Computed values

Ge6SSe4Te [Cm] (under 4.5 GPa) was studied in HSE06, where its d_max from S to its first coordination shell equals 3.000 Å and its ΔV/V equals -9.470 %.
Within r2SCAN, Sb2Al5P4As3 [R3m] is found to have an average volume per atom of 24.1 Å³ per atom.
InCrGaF6 [C2] was studied in r2SCAN (remark: doubtful: two programs disagree under PBEsol), where its conduction-band effective mass equals 1.85 m_0.
Ni12AlSi3 [P4/mmm] (uniaxially strained by +4.5% along [001]) was studied in r2SCAN, where its mean density of states in a window of roughly ±0.4 eV centred on E_F equals 0.760 states/eV per atom, its E_strain equals 13.71 meV per atom and its uniaxial stress (tension positive) equals 9.754 GPa.
Within r2SCAN, Sc6AgTeSe [P-62m] is found to have a D_calc of 4.985 g/cc, a mean nearest-neighbour distance of 2.861 Å, an a of 7.724 Å, a lattice parameter c of 7.532 Å and an average of the 6 shortest interatomic distances from the Ag site of 2.751 Å.
Within r²SCAN+D3(BJ), C16H14IN3O2 [P1] (remark: doubtful) is found to have a m_h* (harmonic average over directions) of 6.546 m_0.
Within PET-OMat-S (machine-learned potential), spinel magnesium chromite (remark: not the ground state) is found to have a shear modulus (VRH average) of 84.02 GPa, an E_Hill of 215.9 GPa, an elastic stiffness coefficient c11 of 252.3 GPa, an elastic stiffness coefficient c12 of 124.7 GPa, an elastic stiffness coefficient c44 of 101.0 GPa and a Poisson's ratio ν_H in the Hill approximation of 0.285.
Within r2SCAN, Sc5IrIn4 [P4/mmm] (-0.5% biaxial strain parallel to (001)) is found to have an a of 3.196 Å, a lattice parameter c of 20.78 Å, a D_calc of 6.856 g/cc, a mean nearest-neighbour distance of 3.022 Å, a minimum first-shell distance around In of 3.115 Å and a d_max from In to its first coordination shell of 3.203 Å.
Within mBEEF, InGaPAs [Pmm2] (-0.8% biaxial strain in the (001) plane) is found to have a calculated min. direct gap of 0.762 eV.
Mg2HgCdTe4 [P3m1] (with the lattice vectors of Mg2HgZnTe4) was studied in r2SCAN, where its median of the energy distribution of optical transitions equals 4.923 eV.
Within r²SCAN+D3(BJ), C16H4F10N4 [P-1] is found to have a d_max from H to its first coordination shell of 1.084 Å.
Hf6NiGa2 [P-62m] (-0.5% uniaxial strain along [0001]) was studied in PBEsol (remark: doubtful), where its E_strain equals 0.250 meV per atom.
VSn2S6 [C2/m] was studied in rVV10, where its bulk elastic modulus equals 38 GPa.
Mg3RuPd2InGa2 [Amm2] was studied in BEEF-vdW, where its average volume per atom equals 17.7 Å³ per atom.
CdIn2GeBi4 [I-42m] was studied in MACE-MPA-0 (machine-learned potential), where its E_f equals 0.10 eV per atom.
Within PBEsol, Mn3Co3Pt2Ni2 [P4mm] is found to have an average volume per atom of 11.8 Å³ per atom.
Ca2MnS3 [C2/m] (under 2 GPa) was studied in PBEsol, where its net magnetic moment μ equals 0.00 μ_B/atom.
Cr3Fe [Cmcm] (-1.6% biaxial strain parallel to (001)) was studied in r2SCAN, where its net magnetic moment μ equals 0.56 μ_B/atom.
C14H18Br2At2N2 [P-1] was studied in HSE06, where its calculated E_g equals 3.53 eV.
Within PBEsol, CsLiOsO4 [I-4] (remark: doubtful) is found to have a relative permittivity ε_r (electronic contribution, averaged over directions) of 3.097 and a n_avg (long-wavelength limit, mean over directions) of 1.760.
Within PBEsol, Ga2InP3 [P3m1] is found to have a conduction-band effective mass of 0.19 m_0.
Within LDA, Rh6NiPt [Cmmm] is found to have a net magnetic moment μ of 0.00 μ_B/atom.
In experiments on CaMoO4 (I41/a), the volume is 12.98 Å³/atom (diffraction). scheelite-type CaMoO4 [I41/a] was studied in SCAN, where its average volume per atom equals 12.9 Å³ per atom.
Within WC, MnMo7 [P4/mmm] (+1.6% biaxial strain in the (100) plane) is found to have a net magnetic moment μ of 0.17 μ_B/atom.
MnAu2 [I4/mmm] was studied in HSE06, where its bulk elastic modulus equals 116 GPa.
C5H10N10S2 [P-1] was studied in r²SCAN+D4, where its conduction-band effective mass equals 2.86 m_0.
Cs2InBiI6 [Fm-3m] (+1.5% biaxial strain parallel to (111)) was studied in HSE06, where its calculated E_g equals 1.03 eV.
When unstrained URhAl (ZrNiAl type, P-62m) is measured, the ordered moment is 0.94 μB (for U, polarized neutron diffraction). URhAl [P-62m] (uniaxially strained by +2.25% along [0001]) was studied in WC, where its mean density of states in a window of roughly ±0.2 eV centred on E_F equals 1.618 states/eV per atom, its degree of spin polarisation around E_F equals 49.19 % and its max. atomic spin moment m_s equals 1.657 Bohr magnetons.
Within r2SCAN, W3Mo2N5 [Cm] (-1% biaxial strain parallel to (001)) is found to have an a of 12.38 Å, a b-axis length of 2.836 Å, a lattice parameter c of 5.797 Å, a D_calc of 13.37 g/cc, a mean nearest-neighbour distance of 2.157 Å and a minimum first-shell distance around N of 2.131 Å.
C4H9NO2Se [P-1] (at 1.5 GPa) was studied in B3LYP+SOC, where its calculated E_g equals 5.30 eV.
Within optB88-vdW, NaBaAgHfS4 [P-421m] (remark: doubtful: it includes the strain energy of another functional's geometry) is found to have a total energy with respect to the I-4-ordered phase of 5.030 meV per atom.
W2Ru5Ni [Amm2] (-1% biaxial strain in the (001) plane) was studied in LDA, where its mean density of states in a window of roughly ±0.2 eV centred on E_F equals 0.673 states/eV per atom.